DFT results

At the r2SCAN level, ScHfCN (space group P4/nmm) shows a ΔHf of -1.60 eV atom⁻¹. At the DFT code (PBEsol) level, HfO2: monoclinic HfO2 with 1 Mg and 1 O added, in charge state +2, structure e8fab4 shows an E − E_initial of 0.06 eV. At the r²SCAN+rVV10 level, CaBiHgO3 (space group P-3m1) shows a ΔHf of -1.61 eV atom⁻¹. At the r²SCAN+rVV10 level, CdI2-type FeBr2 (space group No. 164) shows a magnetic moment per atom of 0.00 Bohr magnetons per atom. In the lab, it shows a saturation moment per atom of 1.416 μB (in a saturating field, 4.2 K, magnetization above the metamagnetic transition at 3.15 T). According to r²SCAN+rVV10, TlSnCl3 (space group No. 62) has a magnetic moment per atom of 0.00 Bohr magnetons per atom. At the r2SCAN level, CoIr6Al (space group No. 225) shows a ΔHf of -0.17 eV atom⁻¹. At the VASP (PBEsol) level, diamond (C), doped with 10^19 cm⁻³ B, grown at 1100 °C with 10^−1 bar of hydrogen, annealed at 600 °C (remark: hydrogen from H2 or its compound with the anion, whichever gives it the lower chemical potential; an upper limit) shows a log10(compensating charge concentration [cm^-3]) of 12. At the r²SCAN+rVV10 level, SrCd2I6 (space group No. 162) shows a V/N of 39.3 Å3/atom. According to r2SCAN, Li2Y2Cu2P3 (space group No. 164) has a mass density of 4.60 g/cm³, a ΔE vs. competing phases of 15 meV per atom, an E_coh of 4.37 eV atom⁻¹ and an electronic DOS g(EF) of 0.18 per eV per atom. According to r²SCAN+rVV10, MgSb2Te4 (space group No. 12) has an energy per unit area required to peel a layer from the bulk of 24.1 meV/Å² and an exfoliation energy without dispersion correction of 10.0 meV/Å². At the r²SCANh level, Sr8Mn8O21 (space group No. 10) shows a mass density of 5.48 g/cm³. According to r²SCAN+rVV10, against HSE06's band edges, interstitial H in LiAg2I3 (space group Imm2) has a donor transition level below the conduction band minimum of 2.29 eV, a Hi acceptor level above the VBM of 1.47 eV and a deepest defect level measured from the nearest band edge of 1.47 eV. At the r²SCAN+rVV10 level, SrCu (space group No. 166) shows a ΔHf of -0.05 eV atom⁻¹. At the r²SCAN+rVV10 level, ScHf2Po3Te3 (space group P-31m) shows a mass density of 8.18 g/cm³, an E_coh of 4.50 eV atom⁻¹ and an electronic DOS g(EF) of 0.244 per eV per atom. According to a learned potential, which relaxed it where DFT didn't, Ca3Y2Pd2Tl (space group No. 121) has a MLFF-relaxed volume of 26.51 Å3/atom, a MLIP formation energy of the MLIP-relaxed structure of -0.571 eV atom⁻¹ and a ML-predicted energy above hull at the ML-relaxed geometry of 72 meV per atom. According to r2SCAN, Ru2AlGe2 (space group No. 123) has a V/N of 14.8 Å3/atom.